crystal & symmetry & system & experiment & functional & remark & result \\
\hline
tetragonal Au$_2$HgPbTe$_4$ & I-42m & - & - & OFR2 & - & formation energy from the elements -0.07 eV atom⁻¹ \\
rhombohedral Al$_4$CuRh & R-3m & - & - & DFT (PBEsol) & - & elastic modulus C$_{33}$ 185.7 GPa; elastic modulus C$_{44}$ 49.20 GPa; orientationally averaged unscreened plasma frequency 6.819 eV; ab-plane unscreened plasma frequency 7.157 eV; intraband plasma frequency ω$_p$ (E ∥ c) 6.086 eV; directionally averaged resistivity–mean free path product 9.896 10⁻¹⁶ Ω m² \\
cubic Be$_3$Se$_4$Zn & P-43m & - & - & HSE06 hybrid DFT & - & theoretical smallest direct gap 3.590 eV \\
cubic GaMgPd$_2$ & Fm-3m & - & - & rSCAN & - & theoretical band gap E$_g$ 0.00 eV \\
cubic MnAl (manganese aluminum) & Pm-3m & - & - & HISS & - & net magnetic moment μ 1.89 μB per atom \\
Cu2AuZn3 & P4/mmm & - & - & PET-OMAD-S (machine-learned potential) & doubtful: it relaxed to a cell whose proportions differ from the given one's by over 8% & softest optical mode frequency at q = 0 (negative if unstable) 76.02 cm⁻¹ \\
orthorhombic ordered SnS$_{0.5}$Se$_{1.5}$ & Pmn2$_1$ & - & - & PET-OMAD-S+D3(BJ) (machine-learned potential) & - & K$_0$ 44 GPa \\
tetragonal ordered Sc$_{0.5}$Ga$_{0.5}$N & P4/nmm & - & - & MACE-MPA-0+D3(BJ) (machine-learned potential) & - & formation energy from the elements -1.12 eV atom⁻¹ \\
NbIr & Cmmm & - & - & MACE-MPA-0 (machine-learned potential) & - & formation energy from the elements -0.47 eV atom⁻¹ \\
CaCu & Cmcm & - & - & r2SCAN meta-GGA & - & electronic DOS in a window of about ±0.2 eV centered on the Fermi energy 0.518 states/eV per atom; Fermi-surface average of v$_F$ 5.789 10⁵ m/s \\
rhombohedral Hf$_3$Mg$_2$ & R-3m & - & - & HSE06 hybrid DFT & - & electronic DOS in a window of about ±0.2 eV centered on the Fermi energy 0.802 states/eV per atom \\
orthorhombic SiTe (silicon monotelluride) & Cmc2$_1$ & - & - & r2SCAN-L & - & theoretical smallest direct gap 0.599 eV \\
hexagonal Ru$_3$Ta & P6$_3$/mmc & - & - & r2SCAN meta-GGA & - & softest optical mode frequency at q = 0 (negative if unstable) 47.41 cm⁻¹ \\
tetragonal ordered Sc$_4$ZrZn$_{0.5}$Hg$_{0.5}$ & I4/mmm & -2% [110] uniaxial strain & - & PET-OMAD-S (machine-learned potential) & - & strain energy per atom 1.840 meV per atom; uniaxial stress σ (positive in tension) -1.330 GPa \\
rhombohedral ordered In$_{0.5}$Ga$_{0.5}$N & R-3m & under biaxial strain of -0.8% in the (10-10) plane & In0.5Ga0.5N (alloy, wurtzite, P63mc): band gap 1.75 eV (film, 295 K, optical absorption) & HSE06 hybrid DFT & - & theoretical band gap E$_g$ 1.76 eV \\
rhombohedral InMg$_2$O$_6$Sb & R3 & - & - & HSE06 hybrid DFT & - & theoretical band gap E$_g$ 4.07 eV \\
orthorhombic HgPbSe$_2$ & Pmc2$_1$ & - & - & PET-OMat-S (machine-learned potential) & - & formation energy from the elements -0.30 eV atom⁻¹ \\
trigonal AlAsSSi & P3m1 & - & - & MACE-MPA-0+D3(BJ) (machine-learned potential) & - & elastic modulus C$_{44}$ 7.85 GPa; Poisson's ratio from the Hill-averaged bulk and shear moduli 0.287 \\
half-Heusler GeIrNb & - & - & - & PBEsol+DMFT & - & maximum dynamically screened moment of a d shell in the paramagnetic state 0.000 μ_B; highest instantaneous on-site magnetic moment of the d electrons 1.681 μ_B \\
trigonal Os$_3$TiZr$_2$ & P-3m1 & - & - & DFT (PBEsol) & - & K$_0$ 236 GPa \\
V2Pt3Zn & P4/mmm & +1.5% uniaxial strain along [001], other dimensions held & - & DFT (PBEsol) & - & softest optical mode frequency at q = 0 (negative if unstable) 62.67 cm⁻¹ \\
rhombohedral Al$_3$Ga$_2$In$_2$Sb$_7$ & R3m & - & - & r2SCAN meta-GGA & doubtful: the gap is so narrow that the bands may be inverted & electron band mass 0.04 m_0 \\
tetragonal RuSiY & P4/nmm & - & - & revTPSS & - & electronic DOS in a window of about ±0.2 eV centered on the Fermi energy 0.630 states/eV per atom \\
M'-yttrium tantalate & P2/c & - & formation enthalpy -2067 kJ/mol (M' monoclinic, powder, 298 K, oxide melt solution calorimetry with literature oxide enthalpies) & SOGGA11 & - & formation energy from the elements -2.93 eV atom⁻¹ \\